According to PBE, NaBaSrO₆Cl (F4̄3m, no. 216) has an E_f of -1.21 eV/atom. At the PBEsol level, Pb₃Cd₂SeTe₄(112̄0) (R3̄m, no. 166) (6.6-Å-thick slab) shows an electron affinity χ of 4.39 eV. According to PBE, Ga₂Ge₂O₇(001) (C2/c, no. 15) (13.9-Å-thick slab) has a calculated band gap of 2.68 eV. According to PBEsol, substitutional fluorine on the oxygen site (F_O) (2-fold site) in HfSnGe₂O₈ (I4̄, no. 82) (6.25% F-doped) has an a-axis lattice constant of 4.885 Å, a c of 10.75 Å, a ⟨d_NN⟩ at the dopant site of 2.067 Å and a volume change per atom of 3.255 %. According to PBEsol, CoCuAl (F4̄3m, no. 216) (remark: doubtful: it includes the strain energy of another functional's geometry) has an E_f of 0.31 eV/atom. At the RPBE level, Si₂N₂O(010) (Cmc2₁, no. 36) (5.5-Å-thick slab) shows an ionization energy of 6.19 eV. According to rVV10, HfGeW₂O₁₀ (Pmm2, no. 25) (remark: doubtful: the gap is so narrow that the bands may be inverted) has a directional harmonic mean hole mass ⟨1/m_h*⟩⁻¹ of 2.708 m_e. According to rev-vdW-DF2, a sheet of α-PbO (P4/nmm) (2 layers) has an ionization energy of 4.52 eV. According to PBE, Li substituting for Mg in SrMgF4 (Cmc21) (1 in 4) has an a-axis lattice constant of 3.975 Å, a unit-cell parameter b of 14.63 Å, a c of 5.702 Å, an avg. dopant–NN distance (6 neighbors) of 2.055 Å and a volume change per atom of -0.665 %. According to GFN1-xTB (tight binding), a neutral S vacancy (site 3 of 6) in WMoS3Se (P3m1) (36-atom cell) (remark: doubtful) has a calculated max. energy gap near E_F of 0.650 eV. At the PBEsol level, PdSn4 (Ccce) shows a mean atomic volume of 23.6 Å^3/atom. As measured, it has a volume of 23.55 Å³/atom (diffraction). At the SCAN level, Ga₁₀AlInP₁₀As₂ (P1, no. 1) shows a calculated max. energy gap near E_F of 0.800 eV and a calculated energy gap between occupied and unoccupied states of 0.800 eV.